DFT results

compound & symmetry & system & method & remark & result & experiment \\
\hline
Ti2MoPd & Fm-3m & - & PBEsol & - & bulk modulus K 189 GPa & - \\
zinc-blende CdS & F-43m & - & r2SCAN & - & average lattice thermal conductivity at 300 K 15.42 W/(m K); average κ$_L$ at 300 K (isotopically pure) 16.27 W/(m K) & CdS (P63mc): thermal conductivity = 0.2 W/(cm K) (300 K) \\
CdRu$_2$Sc$_3$ & P4/mmm, tetragonal & - & r2SCAN & - & crystallographic density D$_x$ 6.841 g/cm3; nearest-neighbor distance averaged over all atoms 2.799 angstrom; unit cell dimension a 3.252 angstrom; lattice parameter c 10.31 angstrom; ⟨d⟩ from the Cd site to its 14 NNs 3.207 angstrom & - \\
Hf$_2$O$_8$TiZr & Immm, orthorhombic & - & r2SCAN & - & Debye temperature from elastic constants 561.4 K & - \\
H$_2$Lu$_2$SeTe & P$\bar{6}$m2, hexagonal & (1+1) SL & HSE06 & - & computed bandgap energy 2.20 eV & - \\
zinc monoxide & P3m1, trigonal & - & PBEsol & - & volume 11.8 Å3/atom & ZnO (P63mc): volume = 11.90 Å³/atom (298 K, diffraction) \\
lithium metaniobate & P$\bar{1}$, triclinic & - & r2SCAN+D3(BJ) & - & highest Gamma-point phonon wavenumber of the calculated cell 790.3 cm⁻¹ & - \\
rutile vanadium(IV) oxide & - & -1% uniaxial deformation along [110] & r2SCAN & - & unit cell dimension a 4.517 angstrom; lattice parameter c 2.840 angstrom; crystallographic density D$_x$ 4.755 g/cm3; nearest-neighbor distance averaged over all atoms 1.908 angstrom; shortest center-to-vertex distance in the O coordination polyhedron 1.905 angstrom; maximum distance from O to its first-shell neighbors 1.927 angstrom & unstrained VO2 (C4 (rutile type), P42/mnm): density = 4.65 g/cm³; unstrained VO2 (rutile, P42/mnm): a = 4.54 Å (X-ray diffraction) \\
rock-salt TiC & Fm-3m & +1.5% uniaxial strain along [001], other dimensions held & HSE06 & - & computed bandgap energy 0.00 eV & - \\
Co$_2$MgSi$_2$Sr & P$\bar{3}$m1, trigonal & - & HSE06 & - & net magnetic moment μ 0.62 μ_B/atom & - \\
LaAg5 & P6/mmm & - & r2SCAN+D3(BJ) & - & near-Fermi-level density of states (DOS, window half-width ≈ 0.2 eV) 0.582 states/eV per atom & - \\
PdPtS$_2$ & Pmmm, orthorhombic & - & LDA & doubtful: it includes the strain energy of another functional's geometry & formation energy per atom -0.49 eV per atom & - \\
hexagonal tungsten monocarbide & - & under +6.75% shear between [0001] and [11$\bar{2}$0] & HSE06 & - & near-Fermi-level density of states (DOS, window half-width ≈ 0.2 eV) 0.100 states/eV per atom; total energy per atom referenced to zero strain 49.80 meV atom⁻¹; τ$_{shear}$ 22.79 GPa & - \\
Pt2Te2ClF3 & P1 & - & rVV10 & - & frequency of the lowest Γ-point optical mode (negative values denote imaginary frequencies) 61.79 cm⁻¹ & - \\
Rb2Cu2HfS4 & C222 & +3% uniaxial strain along [001], other dimensions held & HSEsol & - & frequency of the lowest Γ-point optical mode (negative values denote imaginary frequencies) 45.58 cm⁻¹ & - \\
AlCa$_2$Sr & P4/mmm, tetragonal & - & HSE06 & - & C13 15.35 GPa; C33 31.11 GPa; C44 17.37 GPa; Hill-averaged Poisson ratio 0.217; aggregate compressional wave velocity V$_P$ 4.299 km/s; shear sound speed (polycrystalline) 2.584 km/s & - \\
A15 V3Pd & Pm-3n & - & HSE06 & - & computed bandgap energy 0.00 eV & band gap = 0 eV (A15, a metal, no gap) \\
dicalcium cuprate & Immm, orthorhombic & uniaxial strain ∥ [100]: -3%, transverse dimensions constant & PET-OMat-S (machine-learned potential) & - & total energy per atom referenced to zero strain 6.421 meV atom⁻¹; axial stress under uniaxial loading (tensile positive) -5.546 GPa & - \\
I$_2$OTh & Cm, monoclinic & - & HSE06+D3(BJ) & - & computed bandgap energy 2.30 eV & - \\
Ba$_3$O$_8$Ta$_2$ & R$\bar{3}$m, rhombohedral & - & SevenNet-0 (machine-learned potential) & - & volume 18.2 Å3/atom & - \\
BaSr2Ga4O9 & R32 & - & r2SCAN & doubtful; without LO-TO splitting & top zone-centre optical mode 732 cm⁻¹ & - \\
MgPb2SSe2 & P-3m1 & - & r2SCAN & - & orientationally averaged effective hole mass (harmonic average) 0.211 m0 & - \\
InAlP2 & P-4m2 & +2% biaxial strain in the (001) plane & r2SCAN & - & frequency of the lowest Γ-point optical mode (negative values denote imaginary frequencies) 110.3 cm⁻¹; average lattice thermal conductivity at 300 K 36.79 W/(m K); lattice thermal conductivity perpendicular to the c axis at 300 K 42.12 W/(m K); c-axis lattice thermal conductivity at 300 K 26.13 W/(m K); average κ$_L$ at 300 K (isotopically pure) 36.89 W/(m K) & - \\
AlGaTe3 & Cc & +1% biaxial strain in the (100) plane & PET-OMat-S (machine-learned potential) & - & frequency of the lowest Γ-point optical mode (negative values denote imaginary frequencies) 35.10 cm⁻¹ & - \\